1. GdTiB3C (Pbam): PBE+U a-axis lattice constant 5.796 Å, b 11.54 Å, lattice parameter c 3.684 Å
2. LaYGa2O6 (R32, no. 155), at 15 GPa: DFT-PBE a-axis lattice constant 5.421 Å, lattice parameter c 12.88 Å, ρ_calc 7.038 g/cm^3, mean NN distance 2.011 Å, shortest Ga–X distance (X in the first shell) 1.937 Å, largest Ga–ligand distance in the first coordination shell 1.958 Å
3. defect chalcopyrite CdAl2Te4, +3% biaxial strain in the (001) plane: DFT (LDA) a-axis lattice constant 6.223 Å, lattice parameter c 11.28 Å, ρ_calc 5.145 g/cm^3, mean NN distance 2.643 Å, shortest Al–X distance (X in the first shell) 2.618 Å, largest Al–ligand distance in the first coordination shell 2.621 Å; vs measured: unstrained CdAl2Te4 (I-4): a = 6.011, c = 12.21 Å (powder); unstrained CdAl2Te4 (defect chalcopyrite, I-4): density = 5.1 g/cm³ (structure assignment uncertain)
4. wurtzite CdS (P6_3mc, no. 186), -1.2% biaxial strain in the (11-20) plane: DFT-PBEsol a-axis lattice constant 4.107 Å, lattice parameter c 6.640 Å, ρ_calc 4.883 g/cm^3, mean NN distance 2.515 Å, shortest Cd–X distance (X in the first shell) 2.515 Å, largest Cd–ligand distance in the first coordination shell 2.521 Å; vs measured: unstrained CdS (greenockite, P63mc): density = 4.9 g/cm³ (298 K, specific gravity); unstrained CdS (wurtzite, P63mc): a = 4.13, c = 6.69 Å